{"compound": "TmNiSb", "space_group": "F-43m, No. 216", "experiment": "volume 20.26 Å³/atom (diffraction)", "method": "PBEsol", "volume [Å³ per atom]": 20.5}
{"compound": "CrNb3S6", "space_group": "P6322", "system": "no spin", "method": "PBEsol", "volume [Å³ per atom]": 16.3}
{"compound": "Mn3Pt", "space_group": "Pm-3m", "method": "PET-OMat-S (machine-learned potential)", "remark": "not the ground state", "volume [Å³ per atom]": 13.1}
{"compound": "TiO₂", "space_group": "Fd-3m, No. 227", "experiment": "TiO2 (P42/mnm): volume 10.39 Å³/atom (300 K, diffraction)", "method": "rigid-ion Morse (force field)", "volume [Å³ per atom]": 23.3}